Computed values

Task: estimate the r2SCAN meta-GGA result for Sb3SeTh2 (P4mm).
Answer: calculated band gap 0.00 eV

Q: What does r2SCAN+U give for MgO4Ti2 (I4_1/a)?
A: The calculated band gap is 0.96 eV.

Q: What does G0W0 with spin-orbit coupling give for pyrite-type ZnSe2 (Pa-3)?
A: The calculated band gap is 1.72 eV.

Q: What does HSE06 hybrid DFT give for BaCa2O12Y6 (P-6)?
A: The calculated band gap is 4.59 eV.

Task: estimate the HSE06 hybrid DFT result for Be3HgTe4 (P-43m).
Answer: calculated band gap 1.72 eV

Task: estimate the r2SCAN meta-GGA result for B3Co10Fe (Fm-3m).
Answer: calculated band gap 0.00 eV

Q: What does HSE06+D3 give for Li3P (P6_3/mmc)?
A: The calculated band gap is 1.12 eV.

Task: estimate the r2SCAN meta-GGA result for Hf6In2N (P-3m1).
Answer: calculated band gap 0.00 eV

Task: estimate the HSE06 hybrid DFT result for GeO5Y2 (C2/c).
Answer: calculated band gap 5.89 eV

Q: What does HSE06 hybrid DFT give for AgCdGaS3 (Cm)?
A: The calculated band gap is 1.51 eV.

Q: What does DD-r2SCANH with spin-orbit coupling give for Bi2CaNa2Nb4O15 (Cmc2_1)?
A: The calculated band gap is 4.40 eV.

Q: What does HSE06 hybrid DFT give for Cd2FeSbO6 (R3)?
A: The calculated band gap is 2.87 eV.

Task: estimate the HSE06 hybrid DFT result for CPt2Y6 (P2_1/c).
Answer: calculated band gap 0.00 eV

Q: What does HSE06 hybrid DFT give for chalcopyrite CuGaTe2?
A: The calculated band gap is 1.39 eV.
As measured, it has a band gap of 1.2 eV (chalcopyrite, 300 K).

Q: What does an optimally tuned hybrid with spin-orbit coupling give for CN2Zn (I-42d)?
A: The calculated band gap is 6.03 eV.
Measurements on it find a band gap of 4.32 eV (indirect gap).

Task: estimate the r2SCANh result for RaTi5O11 (P21/c).
Answer: calculated band gap 4.10 eV